{"formula": "γ′-Co4N", "case": "biaxial ε_∥ = +2.4%, (001) plane", "xc": "DFT (PBEsol)", "magnetic moment [μB/atom]": 1.25}
{"formula": "Dy2Ni2Te", "sg": "P-6m2, hexagonal", "xc": "LDA+U+SOC", "magnetic moment [μB/atom]": 2.06}
{"formula": "RhMn", "sg": "Pm-3m", "xc": "r²SCAN+SOC", "magnetic moment [μB/atom]": 2.08}
{"formula": "FeMn4Ge3", "sg": "P4/mmm, tetragonal", "xc": "HSEsol", "magnetic moment [μB/atom]": 2.35, "experiment": "Mn0.8Fe0.2Ge0.6 (alloy, P63/mcm): saturation moment per atom = 1.469 μB (saturation moment per metal atom)"}
{"formula": "Fe4PtNi", "sg": "Cmmm, orthorhombic", "xc": "MVS", "magnetic moment [μB/atom]": 2.09}
{"formula": "CaCoPtO6", "sg": "P312", "case": "on the lattice of CaIrPtO6", "xc": "HSE06 hybrid DFT", "magnetic moment [μB/atom]": 0.33}
{"formula": "Na2V2Br5Cl", "sg": "Amm2, orthorhombic", "xc": "BLYP+U", "remark": "not the ground state", "magnetic moment [μB/atom]": 0.60}
{"formula": "SrMnSn", "sg": "P4/nmm, tetragonal", "case": "lattice fixed to that of BaMnSn", "xc": "r2SCAN meta-GGA", "magnetic moment [μB/atom]": 0.00}